Stillinger-Weber (force field) run on Zn4SSeTe2 in No. 8 finished: cell volume per atom = 24.9 Å3/atom
GGA-PBE run on HfZrCN in No. 123 finished: cell volume per atom = 12.4 Å3/atom
GGA-PBEsol run on La6In8ICl in No. 87 finished: cell volume per atom = 27.7 Å3/atom
WC run on zinc-blende CdSe finished: cell volume per atom = 28.4 Å3/atom [measured: CdSe (P63mc): volume 28.05 Å³/atom (diffraction)]
GGA-PBE run on In2CTe in No. 8 finished: cell volume per atom = 25.4 Å3/atom
GGA-PBE run on Ta3Co2WMo3 in R3 finished: cell volume per atom = 15.7 Å3/atom
GGA-PBE run on Hf2SiGeO8 in No. 71 finished: cell volume per atom = 10.8 Å3/atom
PET-OMat-S (machine-learned potential) run on InGaAsP in No. 24 finished: cell volume per atom = 25.0 Å3/atom
GGA-PBE run on TaMoAs4 in P1 finished: cell volume per atom = 17.8 Å3/atom
GGA-PBEsol run on Hf2TaNb2C5 in No. 12 finished: cell volume per atom = 11.4 Å3/atom
PBE+D3(BJ) run on ordered Hf0.75Ti0.25S2 in No. 164 finished: cell volume per atom = 20.7 Å3/atom
GGA-PBEsol run on Mo2Co2NiSi4 in P3m1 finished: cell volume per atom = 13.4 Å3/atom
vdW-DF run on LuFeGaO4 in No. 8 finished: cell volume per atom = 13.0 Å3/atom
PET-OMat-S (machine-learned potential) run on Ta2Nb2C3N in No. 156 finished: cell volume per atom = 11.2 Å3/atom
r²SCAN run on ordered Sn0.5Si0.5O2 in No. 113 finished: cell volume per atom = 9.8 Å3/atom
GFN1-xTB (tight binding) run on ordered Ge0.75Si0.25 in No. 8 finished: cell volume per atom = 23.7 Å3/atom
PBE+D3(BJ) run on SnPt4Se10 in C2/m finished: cell volume per atom = 20.8 Å3/atom
PET-OMAD-S+D3(BJ) (machine-learned potential) run on ordered WS1.5Se0.5 in No. 8 finished: cell volume per atom = 17.1 Å3/atom
GGA-PBE run on WMoC2 in P-3m1 finished: cell volume per atom = 10.6 Å3/atom
DFT-LDA run on Sc4AlInN6 in No. 8 finished: cell volume per atom = 10.8 Å3/atom
PET-OMat-S (machine-learned potential) run on Ca3LaIn4 in No. 119 finished: cell volume per atom = 29.5 Å3/atom
GGA-PBEsol run on Si5C3 in No. 215 finished: cell volume per atom = 12.5 Å3/atom
r²SCAN run on ferroelectric LiNbO3 finished: cell volume per atom = 10.6 Å3/atom [measured: volume 10.62 Å³/atom (293 K, diffraction)]
PET-OMat-S (machine-learned potential) run on C54 TiSi2 in Fddd finished: cell volume per atom = 14.1 Å3/atom [measured: volume 14.14 Å³/atom (diffraction)]
rev-vdW-DF2 run on H4SnN2F2 in No. 12 finished: cell volume per atom = 9.5 Å3/atom [measured: volume 9.46 Å³/atom (293 K, diffraction)]
GGA-PBEsol run on diamond (C) finished: cell volume per atom = 5.6 Å3/atom [measured: volume 5.67 Å³/atom (323 K, diffraction)]
MACE-MPA-0 (machine-learned potential) run on NaBaPdH3 in P63/mmc finished: cell volume per atom = 16.4 Å3/atom
r²SCAN run on Li8Se3SO16 in No. 1 finished: cell volume per atom = 12.5 Å3/atom
PET-MAD-S 1.6+D3(BJ) (machine-learned potential) run on GaTeCl in No. 58 finished: cell volume per atom = 29.0 Å3/atom [measured: volume 28.80 Å³/atom (diffraction)]
r²SCAN run on NaCl finished: cell volume per atom = 21.9 Å3/atom [measured: volume 22.19 Å³/atom (diffraction)]
GGA-PBE run on Ge3SnSi2N8 in No. 6 finished: cell volume per atom = 12.7 Å3/atom
PET-MAD-S 1.6 (machine-learned potential) run on In4Al4P4SbAs3 in No. 160 finished: cell volume per atom = 25.1 Å3/atom